Calculations on the (010) surface of Rb2TiF5 (Immm) (6.3 Å film) with PBEsol yield a density of states N(E) averaged over approximately EF ± 0.2 eV of 0.471 states/eV per atom, a near-EF spin polarization of 85.55 % and a largest local spin magnetic moment μ_spin of 0.577 μ_B.
Calculations on Er2Mg (#139) with PBEsol+SOC yield a density of states N(E) averaged over approximately EF ± 0.2 eV of 4.857 states/eV per atom, a largest local spin magnetic moment μ_spin of 2.239 μ_B and a highest atom-resolved orbital moment mL in absolute value of 3.238 μ_B.
With r2SCAN+D3(BJ)+SOC, we obtain for Sb substituting for Hg (site 1 of 3) in MgCd3Hg3S7 (P1) (1 in 6) (remark: doubtful: it includes the strain energy of another functional's geometry) a substitutional energy of 1.7 eV.
Calculations on chlorine incorporated on the selenium sublattice (site 2 of 2) in SSe (#19) (1 out of 16) with vdW-DF2 yield a total magnetic moment per cell of 0.999 μ_B and a largest local spin magnetic moment μ_spin of 0.291 μ_B.
With PBEsol, we obtain for iron incorporated on the zirconium sublattice (8-fold site) in D88 Si3Zr5 (1 out of 20) a density of states N(E) averaged over approximately EF ± 0.4 eV of 0.580 states/eV per atom, a near-EF spin polarization of 1.94 %, a total magnetic moment per cell of 2.238 μ_B and a largest local spin magnetic moment μ_spin of 1.990 μ_B.
Calculations on P substituting for Se (site 1 of 4) in TiSn2S2Se4 (Cm) (1 in 12) with rVV10 yield a density of states N(E) averaged over approximately EF ± 0.4 eV of 0.436 states/eV per atom.
Calculations on the Al2Cu4ScTi(110) surface (#141) (10.7 Å thin film) with HSE06 yield a density of states N(E) averaged over approximately EF ± 0.2 eV of 0.361 states/eV per atom.
Calculations on a two-dimensional crystal of Cl2MoO2 (#26) (2 layers thick) with rVV10 yield an ionization energy of 8.1 eV.
Calculations on Cr2Rh (#227) with revTPSS yield a density of states N(E) averaged over approximately EF ± 0.4 eV of 0.847 states/eV per atom.
With MVS, we obtain for Hf2NbC3 (I4/mmm) a calculated Eg of 0.0 eV.
With TASK, we obtain for the rock-salt PbPo(110) surface (7.0 Å thin film) an EA of 4.0 eV.
As measured, undoped MgGeO3 (Pbca) has an optical gap of 5.68 eV (polycrystal, 295 K, diffuse reflectance). Calculations on Sn substituting for Mg in post-perovskite MgGeO3 (Cmcm) (1 in 6) with DSH yield a calculated maximum gap around the Fermi energy of 2.780 eV and a calculated E_gap (HOMO-LUMO) of 2.735 eV.
Calculations on ZrPtSSe3 (Pm) with HSE06+D3 yield a calculated minimum vertical band gap of 1.199 eV and an orientationally averaged effective hole mass (harmonic average) of 0.562 m_e.
With HSE06, we obtain for the (010) surface of ScRh6Ga5 (Cmmm) (19.2 Å film) (remark: doubtful: it includes the strain energy of another functional's geometry) a surface energy σ of 1.6 J/m².
Calculations on the AuGaSe2(101) surface (#84) (17.6 Å thin film) with LDA yield an ionization energy of 6.1 eV.
Calculations on a neutral selenium monovacancy (site 3 of 5) in Cd3SSe5Zn3 (#156) (periodic cell with 36 atoms) with mBJ (remark: doubtful) yield a calculated maximum gap around the Fermi energy of 1.992 eV.